First-principles data

face-centered cubic titanium | HSE | density of states within about 0.2 eV of the Fermi level: 1.052 states/eV per atom | mean Fermi velocity: 4.345 10⁵ m/s | shear modulus (Hill average): 57.19 GPa | Young's modulus (Hill average): 147.9 GPa | Poisson's ratio (Hill average): 0.293 | longitudinal speed of sound in a polycrystal: 6.526 km/s [lab value: Ti (P63/mmc): shear modulus = 44.8 GPa (polycrystal, 298 K), Young's modulus = 103 GPa, Poisson's ratio = 0.31 (polycrystal, 298 K, typical value, isotropic), longitudinal speed of sound = 6.07 km/s (polycrystal, 295 K)]
Ni2In-type NiMnSi | HSE | density of states within about 0.2 eV of the Fermi level: 0.263 states/eV per atom | spin polarisation near the Fermi level: -33.29 % | largest spin moment on one atom: 3.812 μB
cubic AlNi2Ti in Fm-3m, no. 225 | HSE | density of states within about 0.2 eV of the Fermi level: 0.625 states/eV per atom | mean Fermi velocity: 3.843 10⁵ m/s
orthorhombic manganese monoboride in Cmcm, no. 63, under biaxial strain of +1.6% in the (010) plane | vdW-DF2 | density of states within about 0.2 eV of the Fermi level: 0.711 states/eV per atom | mean Fermi velocity: 2.410 10⁵ m/s | spin polarisation near the Fermi level: 23.12 % | largest spin moment on one atom: 1.622 μB
cubic GdMg2 in Fd-3m, no. 227 | GGA-PBEsol | density of states within about 0.2 eV of the Fermi level: 1.409 states/eV per atom | spin polarisation near the Fermi level: 6.79 % | largest spin moment on one atom: 6.930 μB
tetragonal Zn7Ba2Ge in P-4m2, no. 115, constrained to the Ba2Zn7Cd lattice | optPBE-vdW | density of states within about 0.2 eV of the Fermi level: 0.707 states/eV per atom
tetragonal IrRhSrGe2 in I-4m2, no. 119, under biaxial strain of +0.5% in the (110) plane | LAK | density of states within about 0.2 eV of the Fermi level: 0.248 states/eV per atom | energy relative to the unstrained cell: 0.522 meV/atom | mean in-plane stress, positive in tension: 0.943 GPa
L21 SnCuNi2, under biaxial strain of -1% in the (111) plane | r²SCAN | density of states within about 0.2 eV of the Fermi level: 0.510 states/eV per atom | mean Fermi velocity: 6.539 10⁵ m/s | energy relative to the unstrained cell: 2.646 meV/atom | mean in-plane stress, positive in tension: -3.354 GPa
hexagonal GaCo3Ge2 in P6/mmm, no. 191 | MS-B86bl | density of states within about 0.2 eV of the Fermi level: 0.644 states/eV per atom | spin polarisation near the Fermi level: -62.19 % | largest spin moment on one atom: 0.328 μB
hexagonal Zr6TiY in P-6m2, no. 187, constrained to the ScTiZr6 lattice | r²SCAN | density of states within about 0.2 eV of the Fermi level: 0.670 states/eV per atom
Mg2Sc2Li in I4/mmm, +3% biaxial strain in the (100) plane, other dimensions held | MVS (remark: doubtful: the average over energy may be far from the value at the Fermi level itself, and can even change the other way) | density of states within about 0.2 eV of the Fermi level: 0.757 states/eV per atom
hexagonal MoZrS2Te2 in P-6m2, no. 187 | HSE12 | density of states within about 0.2 eV of the Fermi level: 0.391 states/eV per atom